First-principles data

Calculations on Mg3CdHf4Co6 [Pm] with PBEsol yield a mean atomic volume of 15.8 Å³/atom.

With HSE06+D3, we obtain for SiSeS [Pccm] a mean atomic volume of 28.0 Å³/atom.

With r2SCAN, we obtain for Rh5NiAl6 [Cmmm] a mean atomic volume of 13.0 Å³/atom.

With r2SCAN, we obtain for MoTi$_2$CN$_2$ [I4mm] (at p = 8 GPa) a mean atomic volume of 9.6 Å³/atom.

With PET-OMat-S (machine-learned potential), we obtain for Al$_3$Ga$_5$Sb$_5$As$_3$ [Pm] a mean atomic volume of 28.1 Å³/atom.

With PBEsol, we obtain for Cd$_2$AgSc [Fm$\bar{3}$m] a mean atomic volume of 19.1 Å³/atom.

With LDA, we obtain for WTaHf$_2$C$_4$ [C2/m] a mean atomic volume of 11.1 Å³/atom.

With PET-OMat-S (machine-learned potential), we obtain for Ru3Ag2Co7 [P3m1] a mean atomic volume of 12.9 Å³/atom.

With r2SCAN, we obtain for Ag7Al [Pmmm] a mean atomic volume of 17.0 Å³/atom.

With HISS, we obtain for MnB$_2$GeO$_6$ [R$\bar{3}$] (AFM stacking of FM (10$\bar{1}$0) layers) a mean atomic volume of 9.1 Å³/atom.

With r2SCAN, we obtain for CuPt$_5$P [P4/mmm] a mean atomic volume of 14.9 Å³/atom.

Calculations on C$_6$H$_6$N$_4$O$_2$ [P$\bar{1}$] (at p = 6 GPa) with r2SCAN+D3(BJ)-ATM (remark: doubtful: the cell isn't fully relaxed) yield a mean atomic volume of 7.6 Å³/atom. In experiments on C6H6N4O2 (P-1) at ambient pressure, the volume is 9.31 Å³/atom (153 K, diffraction).

With MACE-MPA-0 (machine-learned potential), we obtain for In$_2$Pd$_{12}$ZrHf [I4/mmm] a mean atomic volume of 16.5 Å³/atom.

With r2SCAN+rVV10, we obtain for TiCu$_2$Se$_2$Te [Imm2] a mean atomic volume of 23.0 Å³/atom.

Calculations on IrCo$_3$Cu$_4$Te$_8$ [R$\bar{3}$m] with r2SCAN+rVV10 yield a mean atomic volume of 24.0 Å³/atom.

With rVV10, we obtain for BiBaTe$_2$F [C2/m] a mean atomic volume of 32.8 Å³/atom.